DFT-r2SCAN gives SrAg₄Zn (P6̄m2) a second-order elastic constant C11 of 97.0 GPa, a second-order elastic constant C12 of 48.2 GPa, a second-order elastic constant C13 of 53.8 GPa, a second-order elastic constant C33 of 124 GPa and a second-order elastic constant C44 of 23.4 GPa.

DFT-r2SCAN predicts that Ag5Se2F (Cm) has a C_abs/V of a small sphere in water (400–700 nm) of 12 μm²/μm³ and a C_abs/V of a small sphere in water (700–1350 nm) of 5.4 μm²/μm³.

r2SCAN with spin–orbit coupling gives Ca₄SbBr₅ (C2/m) an Eg (r2SCAN+SOC) of 1.56 eV.

DFT-r2SCAN predicts that La₅B₂N₆ (C2/m) has a shear modulus of 72.2 GPa, an E of 184 GPa, a negative ratio of transverse to axial strain of 0.27, a ρ_calc of 6.56 g cm⁻³, a bulk modulus B of 134 GPa and a universal anisotropy index A^U of 0.15. As measured, La5B2N6 (monoclinic) has a density of 6.55 g/cm³ (X-ray density).

DFT-HSE06 predicts that CuSnSbO₆ (P4₂nm) has a calculated minimum vertical gap between the valence and conduction bands of 2.40 eV and a calculated band gap in the presence of spin-orbit coupling of 2.26 eV.

DFT-r2SCAN predicts that Sc₂Rh₅Sn (Pbam) has a zz component of the Sc electric-field-gradient tensor in its principal axis system of -0.54 ×10²¹ V/m², an asymmetry parameter of the electric field gradient at Sc of 0.09, a Sc NQCC (absolute value) of 2.88 MHz, a max. NQR freq. (Sc) of 0.616 MHz, a zz component of the Sn electric-field-gradient tensor in its principal axis system of -5.07 ×10²¹ V/m² and an asymmetry parameter of the electric field gradient at Sn of 0.72.

r2SCAN+rVV10 predicts that anti-Th3P4-type La₄Sb₃ has a N(EF) including spin-orbit coupling of 1.14 per eV per atom.

DFT-HSE06 gives AcFeIrO6 (P312) a magnitude of the largest Fe magnetic moment within atomic spheres of 4.01 μB and a magnitude of the largest Ir magnetic moment within atomic spheres of 1.23 μB.

r2SCAN+rVV10 gives Rb₅OBr (C2/c) a formation energy from the elements of -0.98 eV atom⁻¹.

r2SCAN+rVV10 predicts that C14H12CdO8S (P2/c) has a zz component of the Cd electric-field-gradient tensor in its principal axis system of 10.6 ×10²¹ V/m², an asymmetry parameter of the electric field gradient at Cd of 0.06, a zz component of the S electric-field-gradient tensor in its principal axis system of 0.79 ×10²¹ V/m², an asymmetry parameter of the electric field gradient at S of 0.83, a S NQCC (absolute value) of 1.32 MHz and a max. NQR freq. (S) of 0.731 MHz.

r2SCAN+U predicts that quadruple perovskite ErCu₃Fe₄O₁₂ has a volume per atom of 9.9 Å³ per atom. When it is measured, the volume is 9.77 Å³/atom (300 K, diffraction).

DFT-HSE06 gives Tl6MgI2Br6 (Fm-3m) a calculated minimum vertical gap between the valence and conduction bands of 3.15 eV, a calculated band gap in the presence of spin-orbit coupling of 2.57 eV and a calculated Eg^dir (with SOC) of 2.57 eV.